Computed values

rutile TiO2 | PW91 | calculated lowest direct bandgap: 1.876 eV [measured: smallest direct gap 3.2 eV (rutile)]
ordered AlAs0.5P0.5 in #160, under biaxial strain of +0.5% in the (11-20) plane | AM05 | calculated lowest direct bandgap: 2.124 eV
Cu2O in #224 | DFT (LDA) | calculated lowest direct bandgap: 0.465 eV [measured: band gap 2.0 eV (0 K)]
In3GaAl4O12 in R3 | DFT-PBE | calculated lowest direct bandgap: 2.802 eV
Al4AsSb3 in R3m, +1% biaxial strain in the (0001) plane | PBE0 | calculated lowest direct bandgap: 1.712 eV
LaLi2GaO4 in #12, under an applied pressure of 10 GPa | PBE0@PBE | calculated lowest direct bandgap: 5.090 eV
Rb2Ni3S4 in #69 | DFT-PBEsol | calculated lowest direct bandgap: 0.875 eV
ZnSn5O6 in #99 | DFT (LDA) | calculated lowest direct bandgap: 1.362 eV
matlockite (PbFCl), under an applied pressure of 2 GPa | PBE0@PBE | calculated lowest direct bandgap: 5.301 eV [measured: PbFCl (P4/nmm) at ambient pressure: band gap 5.2 eV (single crystal, reflection spectroscopy)]
SrPbZrHfO6 in #82 | WC | calculated lowest direct bandgap: 3.298 eV
Ca4PSbO in #107, with the lattice vectors of Ca4AsSbO | HSE06@PBE | calculated lowest direct bandgap: 2.210 eV
Ga3AlO6 in Cm, -1% uniaxial strain along [010] | DFT-PBEsol | calculated lowest direct bandgap: 2.860 eV [measured: Al0.5Ga1.5O3 (alloy, monoclinic beta, C2/m): band gap 5.15 eV (film, XPS energy loss onset)]
zinc-blende ZnSe in F-43m, +3.6% biaxial strain in the (001) plane, other dimensions held | PBEsol0 | calculated lowest direct bandgap: 2.305 eV [measured: unstrained ZnSe (cubic, F-43m): band gap 2.6 eV]
cubic BaTiO3 | GW (G₀W₀@PBE) | calculated lowest direct bandgap: 3.161 eV [measured: band gap 3.41 eV (thermal gap from high-temperature equilibrium conductivity (above 600 C), conductivity minimum vs PO2)]
orthorhombic MgSiN2 in #33, under biaxial strain of -3% in the (100) plane, other dimensions fixed | HSE06@PBE | calculated lowest direct bandgap: 6.471 eV [measured: MgSiN2 (Pna21): smallest direct gap 6.35 eV (film, optical transmittance)]
Hf2TiSiO8 in #119, uniaxial strain ε = -2.4% along [110] | HSE03 | calculated lowest direct bandgap: 5.251 eV
Cd3MgZn2O6 in #157 | DFT-r2SCAN | calculated lowest direct bandgap: 0.768 eV
WMoS3Te in #156 | DFT-HSE06 | calculated lowest direct bandgap: 1.180 eV
ordered Sn0.75Si0.25O2 in #148 | DFT-PBEsol | calculated lowest direct bandgap: 1.358 eV
CuScCl4 in #10 | optB88-vdW | calculated lowest direct bandgap: 0.522 eV
SnGeO4 in Cmmm, +1.6% uniaxial strain along [100] | HSE06@PBE | calculated lowest direct bandgap: 2.240 eV
NaTlI2 in #123 | HSE06@PBE | calculated lowest direct bandgap: 3.169 eV
ordered Si0.5Ge0.5O2 in #65, +3% strain along the [001] axis, no transverse cell relaxation | DFT (LDA) | calculated lowest direct bandgap: 2.094 eV
TlAlSe2 in #140, under biaxial strain of +2.25% in the (100) plane, other dimensions fixed | GW (G₀W₀@PBE) | calculated lowest direct bandgap: 1.274 eV